* GdPtSi (Pnma): r2SCAN largest atomic magnetic moment 7.06 μ_B, magnetisation μ0M 0.00 T, unsigned degree of spin polarisation at EF 0.0 %, energy of the lowest non-ferromagnetic order relative to the ferromagnetic state -7 meV per magnetic atom
* Fe4Co3Ga (Im-3m): r2SCAN largest atomic magnetic moment 2.98 μ_B, magnetisation μ0M 2.12 T, unsigned degree of spin polarisation at EF 65 %, energy of the lowest non-ferromagnetic order relative to the ferromagnetic state 162 meV per magnetic atom
* Th3Mn2Fe5Co2 (C2/m): r2SCAN largest atomic magnetic moment 3.52 μ_B, magnetisation μ0M 0.00 T, unsigned degree of spin polarisation at EF 0.0 %, energy of the lowest non-ferromagnetic order relative to the ferromagnetic state -24 meV per magnetic atom
* SrLaNiO4 (P4/mmm): r2SCAN (remark: the magnetic order is undecided) largest atomic magnetic moment 1.02 μ_B, magnetisation μ0M 0.00 T, unsigned degree of spin polarisation at EF 21 %, energy of the lowest non-ferromagnetic order relative to the ferromagnetic state -1 meV per magnetic atom
* MnAu3B (Pmmn): r2SCAN (remark: the magnetic order is undecided) largest atomic magnetic moment 3.04 μ_B, magnetisation μ0M 0.45 T, unsigned degree of spin polarisation at EF 2 %, energy of the lowest non-ferromagnetic order relative to the ferromagnetic state 0.0 meV per magnetic atom
* Sr2NiRhO6 (Fm-3m): r2SCAN largest atomic magnetic moment 1.69 μ_B, magnetisation μ0M 0.00 T, energy of the lowest non-ferromagnetic order relative to the ferromagnetic state -2 meV per magnetic atom
* MnFeRu6 (Cmcm): PBEsol largest atomic magnetic moment 1.92 μ_B, magnetisation μ0M 0.00 T, unsigned degree of spin polarisation at EF 0.0 %, energy of the lowest non-ferromagnetic order relative to the ferromagnetic state -39 meV per magnetic atom
* BaNi4O8 (R-3m): r2SCAN+U largest atomic magnetic moment 1.67 μ_B, magnetisation μ0M 0.00 T, energy of the lowest non-ferromagnetic order relative to the ferromagnetic state -2 meV per magnetic atom
* MgCo6P4 (P-6m2): r2SCAN (remark: the magnetic order is undecided) largest atomic magnetic moment 0.49 μ_B, magnetisation μ0M 0.19 T, unsigned degree of spin polarisation at EF 27 %, energy of the lowest non-ferromagnetic order relative to the ferromagnetic state 3 meV per magnetic atom
* CrV5O10 (P-1): r2SCAN+U largest atomic magnetic moment 2.47 μ_B, magnetisation μ0M 0.78 T, energy of the lowest non-ferromagnetic order relative to the ferromagnetic state 8.3 meV per magnetic atom
* CaV3Sb4 (Fmmm): r2SCAN+rVV10 largest atomic magnetic moment 1.67 μ_B, magnetisation μ0M 0.11 T, unsigned degree of spin polarisation at EF 5 %, energy of the lowest non-ferromagnetic order relative to the ferromagnetic state -77 meV per magnetic atom
* potassium nickel phosphate (Pna21): r2SCAN+U largest atomic magnetic moment 1.69 μ_B, magnetisation μ0M 0.00 T, energy of the lowest non-ferromagnetic order relative to the ferromagnetic state -6 meV per magnetic atom
* CaGd2Se4 (Fd-3m): r2SCAN largest atomic magnetic moment 6.99 μ_B, magnetisation μ0M 0.00 T, energy of the lowest non-ferromagnetic order relative to the ferromagnetic state -2 meV per magnetic atom
* chromium(III) fluoride (P42/mnm): r2SCAN+U largest atomic magnetic moment 2.40 μ_B, magnetisation μ0M 0.00 T, energy of the lowest non-ferromagnetic order relative to the ferromagnetic state -13 meV per magnetic atom; vs expt.: CrF3 (rhombohedral VF3 type, R-3c): ordered moment = 3 μB (for Cr, neutron diffraction)
* Pr2FeAlO6 (I4/mmm): r2SCAN (remark: 4f moments left out) largest atomic magnetic moment 3.84 μ_B, magnetisation μ0M 0.00 T, energy of the lowest non-ferromagnetic order relative to the ferromagnetic state -95 meV per magnetic atom
* Ba2V5O9 (P4/mmm): PBE largest atomic magnetic moment 0.21 μ_B, magnetisation μ0M 0.00 T, unsigned degree of spin polarisation at EF 0.0 %
* CsNbCl3 (P63/mmc): PBE largest atomic magnetic moment 1.85 μ_B, magnetisation μ0M 0.22 T
* Cs2MgVF6 (Fm-3m): r2SCAN largest atomic magnetic moment 2.33 μ_B, magnetisation μ0M 0.23 T, energy of the lowest non-ferromagnetic order relative to the ferromagnetic state 0.0 meV per magnetic atom
* KCrS2 (Fd-3m): r2SCAN largest atomic magnetic moment 2.95 μ_B, magnetisation μ0M 0.43 T, energy of the lowest non-ferromagnetic order relative to the ferromagnetic state 23 meV per magnetic atom; vs expt.: KCrS2 (R-3m): ordered moment = 3.04 μB (for Cr, by neutron scattering)
* NaCr2S4 (C2/m): PBE largest atomic magnetic moment 2.20 μ_B, magnetisation μ0M 0.00 T, unsigned degree of spin polarisation at EF 0.0 %, energy of the lowest non-ferromagnetic order relative to the ferromagnetic state -24 meV per magnetic atom
* Cs3Cu2(ClO4)Cl6 (Cm): r2SCAN (remark: the magnetic order is undecided) largest atomic magnetic moment 0.59 μ_B, magnetisation μ0M 0.06 T, energy of the lowest non-ferromagnetic order relative to the ferromagnetic state 0.0 meV per magnetic atom
* Cs2MnS2 (Ibam): r2SCAN largest atomic magnetic moment 4.11 μ_B, magnetisation μ0M 0.00 T, energy of the lowest non-ferromagnetic order relative to the ferromagnetic state -149 meV per magnetic atom
* Mn2SeS (P-6m2): HSE06 largest atomic magnetic moment 4.42 μ_B, magnetisation μ0M 0.00 T, energy of the lowest non-ferromagnetic order relative to the ferromagnetic state -136 meV per magnetic atom
* CaMnO2 (Fd-3m): r2SCAN+U largest atomic magnetic moment 4.32 μ_B, magnetisation μ0M 0.00 T, energy of the lowest non-ferromagnetic order relative to the ferromagnetic state -12 meV per magnetic atom